Calculated properties

Formula; Symmetry; System; Functional; Remark; Result; experiment
HfMoN2; P-6m2; -; DFT (PBE); -; "electronic DOS in a window of about ±0.2 eV centered on the Fermi energy 0.635 states/eV per atom; Fermi velocity averaged over the Fermi surface 2.847 10⁵ m/s"; -
PbFCl-type BaFCl; -; at p = 1.5 GPa; DFT (PBEsol); -; theoretical bandgap energy 5.17 eV; -
AlYN₂; P3m1; (0001) in-plane biaxial strain of +1.5%; PBEsol+SOC; doubtful; hole effective mass (harmonic mean over directions) 2.610 m₀; -
cubic LaH₂; -; (001) in-plane biaxial strain of +1%; DFT (PBEsol); -; volume per atom 14.7 Å^3/atom; unstrained LaH2 (Fm-3m): volume = 15.00 Å³/atom (diffraction)
RuIrCuAl; P4mm; -; DFT (PBEsol); -; volume per atom 13.0 Å^3/atom; -
GaBP₂; P3m1; -; DFT (PBEsol); -; volume per atom 15.6 Å^3/atom; -
LiCu2Ge; Fm-3m; -; DFT (PBEsol); -; "unit cell dimension a 5.812 angstrom; crystal density 6.992 g/cm3; mean nearest-neighbour distance 2.517 angstrom"; a = 5.892 Å (diffraction)
B2 TiRu; Pm3̄m; -; DFT (r2SCAN); -; "electronic DOS in a window of about ±0.2 eV centered on the Fermi energy 0.227 states/eV per atom; Fermi velocity averaged over the Fermi surface 7.584 10⁵ m/s; ħω_p (directional average) 4.699 eV; bulk resistivity × MFP, directional mean 16.64 10⁻¹⁶ Ω m²"; -
ZnGeN₂; R3̄m; -; PBE+U; -; volume per atom 9.7 Å^3/atom; ZnGeN2 (Pna21): volume = 11.40 Å³/atom (diffraction)
ZrSiC₂; P3m1; +2.4% strain applied along the [112̄0] axis; DFT (r2SCAN); -; "strain energy E_s 4.534 meV atom⁻¹; uniaxial tensile stress (negative in compression) 4.459 GPa"; -
TlLa; Pm3̄m; using the CaTl cell parameters; DFT (PBEsol); -; "electronic DOS in a window of about ±0.2 eV centered on the Fermi energy 0.964 states/eV per atom; Fermi velocity averaged over the Fermi surface 2.700 10⁵ m/s"; -
rock-salt SrSe; Fm3̄m; at p = 4 GPa; DFT (PBEsol); -; volume per atom 27.5 Å^3/atom; SrSe (Fm-3m) at ambient pressure: volume = 30.23 Å³/atom (diffraction)
HfNbN; P3m1; -; MACE-MPA-0 (machine-learned potential); -; K_0 207 GPa; -
LuAuGe; P63mc; +4.5% biaxial strain in the (0001) plane, other dimensions held; DFT (PBEsol); -; "mean nearest-neighbour distance 2.808 angstrom; minimum distance from Au to its nearest neighbors 2.736 angstrom; maximum distance from Au to its first-shell neighbors 2.953 angstrom"; -
MoTi₂B₆; R3̄m; -; DFT (PBEsol); -; volume per atom 8.4 Å^3/atom; -
WPdSi; F-43m; -; DFT (r2SCAN); -; "electronic DOS in a window of about ±0.2 eV centered on the Fermi energy 1.671 states/eV per atom; Fermi velocity averaged over the Fermi surface 2.358 10⁵ m/s"; -